Calculated properties

- rubidium potassium sodium phosphide RbKNaP in P63mc: HISS (remark: without LO-TO splitting) maximum zone-center phonon frequency (no LO-TO splitting) 192 cm⁻¹
- Ta2O5 in Cmmm, +1.2% shear strain between [100] and [010]: DFT (r2SCAN) (remark: without LO-TO splitting) maximum zone-center phonon frequency (no LO-TO splitting) 860 cm⁻¹
- CdMn2SnO6 in R3: DFT (PBEsol) (remark: without LO-TO splitting) maximum zone-center phonon frequency (no LO-TO splitting) 566 cm⁻¹
- Ta4SbC2As in P-6m2: MACE-MPA-0 (machine-learned potential) (remark: without LO-TO splitting) maximum zone-center phonon frequency (no LO-TO splitting) 559 cm⁻¹
- Cs2SI4 in I4/mmm: HISS (remark: without LO-TO splitting) maximum zone-center phonon frequency (no LO-TO splitting) 162 cm⁻¹
- Ba3Mg2Cu2P4 in P-3m1, on the lattice of Ba3Mg2Cu2As4: DFT (r2SCAN) (remark: without LO-TO splitting) maximum zone-center phonon frequency (no LO-TO splitting) 331 cm⁻¹
- intermetallic AuAl in P-6m2: PET-OMAD-S (machine-learned potential) (remark: without LO-TO splitting) maximum zone-center phonon frequency (no LO-TO splitting) 245 cm⁻¹
- Sc2S2Se in R-3m: DFT (LDA) (remark: without LO-TO splitting) maximum zone-center phonon frequency (no LO-TO splitting) 353 cm⁻¹
- intermetallic TaNb2Ti2Mo in Cmmm: hybrid DFT (HSE06) (remark: without LO-TO splitting) maximum zone-center phonon frequency (no LO-TO splitting) 193 cm⁻¹
- lead monotelluride (PbTe) in P63/mmc, -0.8% uniaxial deformation along [11-20]: GAM (remark: without LO-TO splitting) maximum zone-center phonon frequency (no LO-TO splitting) 95 cm⁻¹ [observed: unstrained PbTe (rock salt, Fm-3m): highest zone-centre phonon 18 cm⁻¹ (5 K, optical spectroscopy)]
- CuGa3Sb2Se2 in P-4m2: PET-OMat-S (machine-learned potential) (remark: without LO-TO splitting) maximum zone-center phonon frequency (no LO-TO splitting) 227 cm⁻¹
- barium copper arsenide BaCu4As2 in Cmmm, at the lattice parameters of BaCu4P2: DFT (r2SCAN) (remark: without LO-TO splitting) maximum zone-center phonon frequency (no LO-TO splitting) 272 cm⁻¹
- lithium mercury bromide Li2HgBr4 in I-42m, under 0.5 GPa: DFT (PBEsol) (remark: without LO-TO splitting) maximum zone-center phonon frequency (no LO-TO splitting) 334 cm⁻¹
- cobalt nickel germanide Co2NiGe2 in R3m: DFT (PBEsol) (remark: without LO-TO splitting) maximum zone-center phonon frequency (no LO-TO splitting) 280 cm⁻¹
- orthorhombic silicon(IV) sulfide, -1.5% uniaxial deformation along [100]: DFT (LDA) (remark: doubtful: it relaxed to a cell whose proportions differ from the given one's by over 8%; without LO-TO splitting) maximum zone-center phonon frequency (no LO-TO splitting) 622 cm⁻¹ [observed: unstrained SiS2 (bulk chain structure of edge-sharing tetrahedra, Ibam): highest zone-centre phonon 630 cm⁻¹ (Raman)]
- V2Os3 in I4/mmm: PET-OMat-S (machine-learned potential) (remark: without LO-TO splitting) maximum zone-center phonon frequency (no LO-TO splitting) 297 cm⁻¹
- MgBiSe2Br in C2/m: DFT (r2SCAN) (remark: without LO-TO splitting) maximum zone-center phonon frequency (no LO-TO splitting) 273 cm⁻¹
- intermetallic MgScPtRh in F-43m: hybrid DFT (HSE06) (remark: without LO-TO splitting) maximum zone-center phonon frequency (no LO-TO splitting) 303 cm⁻¹
- calcium nitride fluoride (Ca2NF) in R-3m: DFT (PBEsol) (remark: without LO-TO splitting) maximum zone-center phonon frequency (no LO-TO splitting) 481 cm⁻¹
- lithium cadmium tin bromide Li2CdSnBr6 in R3, +1.5% equibiaxial strain in (10-10), other strain components zero: DFT (r2SCAN) (remark: without LO-TO splitting) maximum zone-center phonon frequency (no LO-TO splitting) 214 cm⁻¹
- sodium nickel zinc oxide Na2NiZnO4 in P2/m: PET-MAD-S 1.6 (machine-learned potential) (remark: without LO-TO splitting) maximum zone-center phonon frequency (no LO-TO splitting) 568 cm⁻¹
- intermetallic Nb2RuNiSn2 in I-42d: PET-OMat-S (machine-learned potential) (remark: without LO-TO splitting) maximum zone-center phonon frequency (no LO-TO splitting) 235 cm⁻¹
- intermetallic Sr2RuGa in R3m, under 4.5 GPa: HSEsol (remark: without LO-TO splitting) maximum zone-center phonon frequency (no LO-TO splitting) 278 cm⁻¹
- AgCuCdSiSe4 in I-4: hybrid DFT (HSE06) (remark: without LO-TO splitting) maximum zone-center phonon frequency (no LO-TO splitting) 416 cm⁻¹
- Cs2SnCl2I2 in I4/mmm, (100) biaxial strain, ε = -0.8%: PET-OMAD-S+D3(BJ) (machine-learned potential) (remark: without LO-TO splitting) maximum zone-center phonon frequency (no LO-TO splitting) 133 cm⁻¹
- RbIF6 in R-3m: DFT (r2SCAN) (remark: without LO-TO splitting) maximum zone-center phonon frequency (no LO-TO splitting) 571 cm⁻¹
- ordered NaCd0.5Zn1.5Al0.5Ga0.5Se4 in P1: DFT (r2SCAN) (remark: without LO-TO splitting) maximum zone-center phonon frequency (no LO-TO splitting) 365 cm⁻¹
- KZn2BO3Cl2 in R32: DFT (PBEsol) (remark: without LO-TO splitting) maximum zone-center phonon frequency (no LO-TO splitting) 1256 cm⁻¹
- Lu2IClBr4 in P1: rVV10 (remark: without LO-TO splitting) maximum zone-center phonon frequency (no LO-TO splitting) 232 cm⁻¹
- intermetallic ZrCoPtZn in F-43m, at the lattice parameters of ZrCoNiZn: DFT (PBEsol) (remark: without LO-TO splitting) maximum zone-center phonon frequency (no LO-TO splitting) 254 cm⁻¹
- intermetallic TaNbCo3Ni in R3m: DFT (r2SCAN) (remark: without LO-TO splitting) maximum zone-center phonon frequency (no LO-TO splitting) 381 cm⁻¹
- intermetallic Ti3Mo2 in R-3m: EAM (force field) (remark: without LO-TO splitting) maximum zone-center phonon frequency (no LO-TO splitting) 299 cm⁻¹